Calculated properties

According to DFT-r2SCAN, Mo3Cr6V3Ge4 (P1, triclinic) has an average distance from V to its 14 nearest neighbors of 2.726 Å.
At the DFT (LDA) level, AuCu3Ba2P8 (C2, monoclinic) (remark: doubtful: it includes the strain energy of another functional's geometry) shows an E_f of -0.3 eV/atom.
According to SG4, a (100)-oriented surface of GaRb4I5 (I4, tetragonal) (16.9 Å thick film) has a valence band maximum below the vacuum level of 4.9 eV.
At the DFT-PBEsol level, the neutral point defect In_Ti in InTiHf2N (P4/mmm, tetragonal) (30-site supercell) shows an average outward relaxation of the first-neighbor shell around the defect of 0.223 Å and a maximum host-atom displacement of 0.223 Å.
According to DFT-HSE06, ordered Zr0.5Ti0.5O2 (P-421m, tetragonal) has a theoretical E_g of 3.9 eV. In the lab, Zr0.5Ti0.5O2 (alloy, Pbcn) shows a band gap of 3.65 eV (diffuse reflectance at room temperature).
According to DFT-PBEsol, the neutral point defect v_Pd in AuPdRhZr (Pmmm, orthorhombic) (32-site supercell) (remark: doubtful: the average over energy may be far from the value at the Fermi level itself, and can even change the other way) has an electronic density of states near the Fermi level (within about 0.4 eV) of 0.390 states/eV per atom.
According to MVS, Sn3MoVTe10 (Cm, monoclinic) has an electronic density of states near the Fermi level (within about 0.4 eV) of 0.516 states/eV per atom, a spin polarization P close to the Fermi level of 16.99 % and a largest on-site spin moment of 1.574 μ_B.
At the DFT-r2SCAN level, a neutral Ge interstitial in Y2Ni4SnGe3 (P-4m2) (30-atom cell, from the pure elements) shows a defect formation energy of 2.4 eV.
According to mBEEF, a (100)-oriented surface of Ga2Co2Sr (I4/mmm, tetragonal) (8.3 Å thick film) has a largest on-site spin moment of 1.621 μ_B.
According to DFT-HSE06, the point defect O_N (next to 2 Nb, 1 Ti and 3 W) in W2NbTiN4 (Amm2, orthorhombic) (1 out of 12) (remark: doubtful: it includes the strain energy of another functional's geometry) has a ΔE_sub of 0.3 eV.
According to DFT-PBEsol, the (11-20) surface of HgSnBi2 (R-3m) (4.4 Å film) has a specific surface energy of 0.3 J/m2.
According to DFT-PBEsol, the point defect Ga_Fe in FeK2GeTe4 (I-42m, tetragonal) (1 out of 4) (remark: doubtful: the moment doesn't fit the electron count, so bands are partly filled on this k-mesh) has a theoretical E_gap (HOMO-LUMO) of 0.000 eV.
At the OFR2 level, Co4Sb4TeS3 (P1) (remark: doubtful: the average over energy may be far from the value at the Fermi level itself, and can even change the other way) shows an electronic density of states near the Fermi level (within about 0.4 eV) of 0.270 states/eV per atom.
At the PET-OMat-S (machine-learned potential) level, Ni9Co3Fe4 (P-4m2, tetragonal) shows a single-crystal elastic constant C44 of 136.8 GPa and an isotropic Poisson ratio (VRH) of 0.267.
At the DFT-r2SCAN level, a (11-20)-oriented surface of Ir2Fe (P-3m1, trigonal) (5.3 Å thick film) shows a net magnetization of 1.2 μB per atom.
According to DFT-PBEsol, the neutral point defect Sn_Ir (site 2 of 3) in SnGa3Ir4Ca2 (P-4m2, tetragonal) (30-atom supercell, elemental reference states) has a defect formation energy of 0.9 eV.